ZrSnF6 (P2/c, #13) by DFT-r2SCAN → bulk modulus 39 GPa
TaPd6Ag (P4/mmm, #123) by DFT-r2SCAN → bulk modulus 180 GPa
τ-boride Nb2Co21B6 by DFT-r2SCAN → bulk modulus 238 GPa
iron(II) titanate (FeTiO3) (Cc, #9) by r²SCAN+U → bulk modulus 180 GPa [experiment: FeTiO3 (R-3): bulk modulus 181 GPa (powder, synchrotron X-ray diffraction in a multi-anvil press)]
HfSi29N40 (Pm, #6) by DFT-r2SCAN → bulk modulus 247 GPa
brannerite-type magnesium metavanadate by r²SCAN+rVV10 → bulk modulus 94 GPa
ferric titanate (Fe2TiO5) (C2/c, #15) by r²SCAN+U → bulk modulus 205 GPa
tantalum pentoxide (Ta2O5) (Pmmn, #59) by DFT-r2SCAN → bulk modulus 215 GPa